First-principles data

## ZrTe<sub>2</sub> (R-3m)
HSE06+D3(BJ) results
calculated band gap: 0.00 eV

## SrAlSn3 (I4mm)
r²SCAN results
remark: without LO-TO splitting
maximum zone-center phonon frequency (no LO-TO splitting): 281 cm⁻¹

## AuAg (P4/nmm)
GGA-PBEsol results
ΔH<sub>f</sub>: -0.03 eV per atom
expt.: Ag0.5Au0.5 (alloy, Fm-3m): formation enthalpy = -0.95 kcal/mol, or -0.0412 eV/atom (solid solution)

## BaCdPb (P63/mmc)
GGA-PBEsol results
bulk modulus: 29 GPa

## BaLaO (P4/nmm)
r²SCAN results
mean atomic volume: 40.3 A^3/atom

## ZnNbF6 (P312)
SevenNet-l3i5 (machine-learned potential) results
elastic stiffness constant C<sub>44</sub>: 30.74 GPa
ν<sub>VRH</sub>: 0.303
aggregate compressional wave velocity V<sub>P</sub>: 3.869 km s⁻¹
transverse sound velocity v<sub>t</sub> of the polycrystalline aggregate: 2.058 km s⁻¹
Debye temperature (elastic): 283.5 K

## RbSr<sub>3</sub>ZnPAs<sub>2</sub> (Pmm2)
PET-OMAD-S (machine-learned potential) results
ΔH<sub>f</sub>: -0.63 eV per atom

## Rh<sub>2</sub>Cu<sub>3</sub> (R-3m)
GGA-PBEsol results
mean atomic volume: 12.4 A^3/atom

## In2Ga3P2As3 (Imm2), -2% biaxial strain in the (001) plane
optB88-vdW results
mean atomic volume: 24.7 A^3/atom

## Nowotny–Juza LiZnN
PET-OMat-S+D3(BJ) (machine-learned potential) results
aggregate compressional wave velocity V<sub>P</sub>: 7.021 km s⁻¹
transverse sound velocity v<sub>t</sub> of the polycrystalline aggregate: 4.267 km s⁻¹
Debye temperature (elastic): 662.3 K

## In4NPAs2 (P3m1)
r²SCAN results
lowest optical-branch frequency at the BZ center (negative for an imaginary mode): 35.22 cm⁻¹

## BaSiF<sub>6</sub> (R-3m), +2% uniaxial strain along [0001]
r2SCAN+SOC results
mean atomic volume: 13.2 A^3/atom
expt.: unstrained BaSiF6 (R-3m): volume = 13.08 Å³/atom (diffraction)

## ZrFeRhGa (F-43m), +1.5% biaxial strain in the (001) plane, other dimensions held
HSE results
remark: without LO-TO splitting
maximum zone-center phonon frequency (no LO-TO splitting): 244 cm⁻¹

## PtS (P4<sub>2</sub>/m), -1.5% biaxial strain in the (001) plane
GGA-PBEsol results
strain energy: 6.069 meV/atom
mean in-plane stress σ<sub>∥</sub> (positive = tensile): -3.913 GPa

## RhNa₂CsCl₆ (R3̄, No. 148), at 4 GPa
DFT-LDA results
calculated lowest direct bandgap: 1.884 eV

## ScCu<sub>2</sub>AlO<sub>4</sub> (P-3m1)
r2SCAN+D3(BJ)-ATM results
mean atomic volume: 11.2 A^3/atom

## AgAlSeTe (Cc)
GGA-PBEsol results
bulk modulus: 55 GPa

## ZrSn<sub>5</sub>N<sub>8</sub> (R-3m)
GGA-PBEsol results
bulk modulus: 180 GPa

## ZrMoSe<sub>3</sub>Te (P3m1)
rVV10 results
DOS near E<sub>F</sub> (about ±0.2 eV): 0.450 states/eV per atom

## MgBeCd<sub>4</sub>Se<sub>2</sub>Te<sub>4</sub> (C2), +1% uniaxial strain along [010]
r²SCAN results
mean atomic volume: 30.3 A^3/atom

## Sr<sub>2</sub>Mg<sub>2</sub>CdAgSn<sub>4</sub> (C222)
HSE results
ΔH<sub>f</sub>: -0.44 eV per atom

## MnPd5 (Cmmm)
MVS results
DOS near E<sub>F</sub> (about ±0.2 eV): 0.865 states/eV per atom
spin polarisation in the vicinity of the Fermi level: -25.14 %
max. atomic spin moment m<sub>s</sub>: 4.170 μB

## CuCNS (P63mc), +0.5% biaxial strain in the (10-10) plane
optPBE-vdW results
strain energy: 0.249 meV/atom
mean in-plane stress σ<sub>∥</sub> (positive = tensile): 0.542 GPa

## Cd<sub>3</sub>Zn<sub>3</sub>SeTe<sub>5</sub> (P3m1), at 1 GPa
PET-MAD-S 1.6 (machine-learned potential) results
mean atomic volume: 30.1 A^3/atom

## Na4Br3I (I-42m)
PET-OMat-S (machine-learned potential) results
Voigt–Reuss–Hill shear modulus: 2.49 GPa
aggregate Young's modulus Y (VRH): 7.03 GPa
elastic stiffness constant C<sub>11</sub>: 15.35 GPa
elastic stiffness constant C<sub>12</sub>: 13.13 GPa
elastic stiffness constant C<sub>13</sub>: 11.64 GPa
elastic stiffness constant C<sub>33</sub>: 13.86 GPa

## PdSb<sub>2</sub> (Pnnm), +2.4% uniaxial strain along [010]
GGA-PBEsol results
DOS near E<sub>F</sub> (about ±0.2 eV): 0.396 states/eV per atom
strain energy: 5.754 meV/atom
uniaxial normal stress (compression negative): 3.195 GPa

## KCaAt<sub>3</sub> (P6<sub>3</sub>/mmc)
r2SCAN+D3(BJ)-ATM results
remark: without LO-TO splitting
maximum zone-center phonon frequency (no LO-TO splitting): 234 cm⁻¹

## TaRu<sub>2</sub>Cu (I-4m2)
r2SCAN+rVV10 results
DOS near E<sub>F</sub> (about ±0.2 eV): 1.148 states/eV per atom
average Fermi velocity: 2.357 10⁵ m/s

## Lu<sub>2</sub>Te<sub>3</sub> (P2<sub>1</sub>/m)
HSE results
calculated lowest direct bandgap: 1.451 eV

## Hg<sub>6</sub>S<sub>5</sub>Se (R3m)
r²SCAN results
remark: without LO-TO splitting
maximum zone-center phonon frequency (no LO-TO splitting): 279 cm⁻¹

## ZnV2O6 (Amm2), at 4 GPa
HSE results
calculated band gap: 3.26 eV
expt.: ZnV2O6 (C2/m) at ambient pressure: band gap = 2.09 eV (powder, diffuse reflectance)

## CoNiAg<sub>4</sub> (P4/mmm)
PBEsol+SOC results
DOS near E<sub>F</sub> (about ±0.2 eV): 0.978 states/eV per atom
max. atomic spin moment m<sub>s</sub>: 1.791 μB
largest orbital moment magnitude on any atom: 0.151 μB